Simulation summary

1. monoclinic BaAs2S4 (Cc): r²SCAN electronic permittivity by r2SCAN 5.89
2. RbNbSBr4 (C2): r²SCAN electronic permittivity by r2SCAN 3.86
3. monoclinic CdAg2GeSe2S2 (C2): r²SCAN electronic permittivity by r2SCAN 7.49
4. ZnBeTe2 (P-4m2): r²SCAN electronic permittivity by r2SCAN 7.35
5. orthorhombic antimony(III) selenide (Pnma): r²SCAN electronic permittivity by r2SCAN 14.95 [observed: electronic permittivity 15.1 (Sb2S3 type, single crystal, along c, 300 K, infrared reflectivity)]
6. orthorhombic ordered Ga0.5Al0.5N (Pna21): r²SCAN electronic permittivity by r2SCAN 4.75 [observed: Ga0.5Al0.5N (alloy, P63mc): electronic permittivity 4.4 (film, in the basal plane, infrared ellipsometry)]
7. SrBi2O6 (P-31m): r²SCAN electronic permittivity by r2SCAN 4.05
8. CdGeO3 ilmenite (R-3): r²SCAN electronic permittivity by r2SCAN 4.18